HSE06 hybrid DFT run on BeHgSi2P4 [#82] finished: calculated band gap = 1.91 eV
r²SCAN+rVV10 run on In32P31O [P-43m] finished: heat of formation = -0.36 eV per atom
HSEsol run on Cs2AgNdBr6 [Fm-3m] finished: heat of formation = -1.75 eV per atom
r2SCAN meta-GGA run on HoOs2 [P63/mmc] (remark: 4f moments left out) finished: total magnetic moment per atom = 0.00 μB per atom [experiment: saturation moment per atom 2 μB (MgZn2 type, 0 K)]
r2SCAN meta-GGA run on ScNi [Pm-3m] finished: total magnetic moment per atom = 0.00 μB per atom
r²SCAN+rVV10 run on defect chalcopyrite ZnAl2Te4 finished: heat of formation = -0.55 eV per atom
r2SCAN meta-GGA run on Ca2YSbO6 [#14] finished: volume per atom = 13.1 Å³/atom
GGA-PBEsol run on pyrochlore iridate Y2Ir2O7 finished: volume per atom = 11.7 Å³/atom
r2SCAN meta-GGA run on InGaAsP [R3m] finished: shear modulus = 39 GPa, elastic modulus = 99 GPa
r²SCAN+rVV10 run on Tb2Mg [#139] finished: elongation of the crystal's equilibrium form = 1, flatness of the crystal's equilibrium form = 1.03, fractional area of the dominant set of symmetry-equivalent faces on the Wulff polyhedron = 38 %, average surface energy γ_avg of the Wulff particle = 1.10 J/m², formation energy at a particle size of 5 nm = 0.189 eV per atom, degree of sphericity of the equilibrium crystal habit = 0.95
an optimally tuned hybrid (PBE-based, with a spin-orbit correction) run on spinel MgRh2O4 [#227] finished: calculated direct–fundamental bandgap difference (optimally tuned hybrid functional) = 0.00 eV
HSE06 hybrid DFT run on Gd15Cu16ScO48 [#146] (remark: the magnetic order is undecided) finished: total magnetic moment per atom = 0.09 μB per atom
r2SCAN meta-GGA run on TaNb2Pd [Cmmm] finished: calculated band gap = 0.00 eV
r2SCAN meta-GGA run on Pr3Ag4Sn4 [Immm], (121) surface (remark: on (121), N next to Pr, H to Pr and Sn) finished: DFT-r2SCAN reaction barrier for NH3 dissociation from the adsorbed molecular precursor = 1.41 eV, activation barrier Ea for dissociative adsorption of NH3(g) calculated with the r2SCAN functional = 0.35 eV, r2SCAN TS energy for NH3 dissociation relative to the gas-phase molecule and clean surface = 0.347 eV
r2SCAN meta-GGA run on GdMoO5 [#14] finished: bulk modulus K = 72 GPa
r²SCANh run on KAg7B24O40 [#1] finished: total magnetic moment per atom = 0.00 μB per atom
r²SCAN+rVV10 run on SrO [#221] finished: heat of formation = -2.68 eV per atom [experiment: SrO (Fm-3m): formation enthalpy -592 kJ/mol (298 K, Kubaschewski thermochemical tables)]
r2SCAN meta-GGA run on Ag2In3 [P-3m1], (01-11) surface (remark: perhaps lowered by a distortion) finished: specific surface energy = 0.49 J/m²
HSE06 hybrid DFT run on Cd4MnTeSe4 [#82] finished: calculated smallest direct gap = 1.48 eV, calculated Eg^SOC = 1.35 eV
r²SCAN+rVV10 run on brannerite-type MgV2O6 [C2/m] finished: heat of formation = -2.70 eV per atom [experiment: formation enthalpy -526.19 kcal/mol (298 K)]
r²SCAN+rVV10 run on Cu2CdGeTe3Se [#8] finished: energy cost of the most favourable interchange of two atoms of different species = 0.26 eV
r2SCAN meta-GGA run on Ag5Se3 [P-1], (1-10) surface finished: specific surface energy = 0.29 J/m²
DD-r²SCANH with spin-orbit coupling run on pyrite-type CdS2 finished: excess of the smallest direct bandgap over the fundamental bandgap at the DD-r2SCANH level = 0.30 eV
PET-MAD, by classical dynamics run on RbAg3Al2 [Cmcm], temperature: 1200 finished: mean αL (300–1200 K) from uMLIP molecular dynamics = 26.5 ppm/K